Calculated properties

* SeO2 (#64): r²SCAN+rVV10 net spin moment 0.00 μB per atom
* Ca2Y2BeN4 (C2/m): r2SCAN meta-GGA calculated band-gap energy 1.39 eV
* elpasolite Cs2KYF6: r2SCAN meta-GGA E_f -3.60 eV/atom
* K2AgTaSe4 (Fddd): HSEsol E_f -1.03 eV/atom
* CaLaAl2 (#11): r2SCAN meta-GGA volume per atom 26.2 Å³ per atom
* Li3Ni2In3O8 (C2): r²SCAN+U theoretical density 6.15 g/cm3, signed distance to the hull of all other phases (positive above) 27 meV/atom
* Sn2SiS4 (#227): r2SCAN meta-GGA E_f -0.42 eV/atom
* K5IO6 (#157): r2SCAN meta-GGA E_f -1.28 eV/atom
* VWO4 (#109): r²SCAN+rVV10 theoretical density 7.67 g/cm3, crystal binding energy relative to isolated atoms 6.58 eV/atom, density of states at the Fermi level 0.15 per eV per atom
* K3Cu3Mn2O10 (#8): r²SCAN+U net spin moment 0.00 μB per atom
* CoBeB (Cmcm): DFT (PBE) theoretical density 5.56 g/cm3, signed distance to the hull of all other phases (positive above) 7 meV/atom, crystal binding energy relative to isolated atoms 5.28 eV/atom, density of states at the Fermi level 0.40 per eV per atom
* Mo9H (#119): r2SCAN meta-GGA calculated band-gap energy 0.00 eV
* RbLiHfTe3 (#11): r²SCAN+rVV10 calculated band-gap energy 0.70 eV
* PbHfO3 (#161), compare: mixture: DFT (PBEsol) PBEsol equilibrium volume 13.99 Å³ per atom, PBEsol formation enthalpy ΔH_f at 0 K -2.571 eV/atom [experiment: PbHfO3 (Pbam): volume = 14.10 Å³/atom (100 K, diffraction)]
* Au2InSn3 (#224): r2SCAN meta-GGA B_0 74 GPa
* HoCoIn5 (#123): DFT (PBE) E_f -0.24 eV/atom
* Ag2CdFe2S5 (#9): r2SCAN meta-GGA E_f -0.49 eV/atom
* NaAgAl2S4 (Pc): HSE06 hybrid DFT calculated band-gap energy 3.65 eV
* Na2MgMnSe4 (#12): r2SCAN meta-GGA volume per atom 21.6 Å³ per atom
* SrPdSb (Pnma): r²SCAN+rVV10 volume per atom 24.5 Å³ per atom
* SrY2O4 (#62): r2SCAN meta-GGA volume per atom 14.6 Å³ per atom [experiment: volume = 14.58 Å³/atom (diffraction)]
* Na3MgMnO5 (#8): r2SCAN meta-GGA net spin moment 0.20 μB per atom
* BiB3O6 (#146): r2SCAN meta-GGA net spin moment 0.00 μB per atom
* EuMgSi (#189): r2SCAN meta-GGA shear modulus 40.6 GPa, tensile modulus 96 GPa
* Bi2Ge2Se5 (#164): r²SCAN+rVV10 volume per atom 25.9 Å³ per atom
* FeSi (#14): r2SCAN meta-GGA theoretical density 6.36 g/cm3, signed distance to the hull of all other phases (positive above) 45 meV/atom, crystal binding energy relative to isolated atoms 4.90 eV/atom, density of states at the Fermi level 0.41 per eV per atom [experiment: FeSi (FeSi type, P213): density = 6.171 g/cm³ (X-ray)]
* YRh3B2 (#191): r2SCAN meta-GGA theoretical density 8.87 g/cm3, signed distance to the hull of all other phases (positive above) -1 meV/atom, crystal binding energy relative to isolated atoms 6.24 eV/atom, density of states at the Fermi level 0.36 per eV per atom
* LiAgI2 (#141): DD-RSH-CAM with spin-orbit coupling calculated band-gap energy 3.35 eV
* Ir3TeBr7 (#156): HSE06 hybrid DFT calculated smallest direct gap 2.30 eV
* Li3BO3 (#146): r2SCAN meta-GGA theoretical density 2.09 g/cm3, crystal binding energy relative to isolated atoms 5.13 eV/atom
* PtGeS (#29): r²SCAN+rVV10 E_f -0.69 eV/atom
* K2NiMnO4 (#82): r2SCAN meta-GGA volume per atom 14.5 Å³ per atom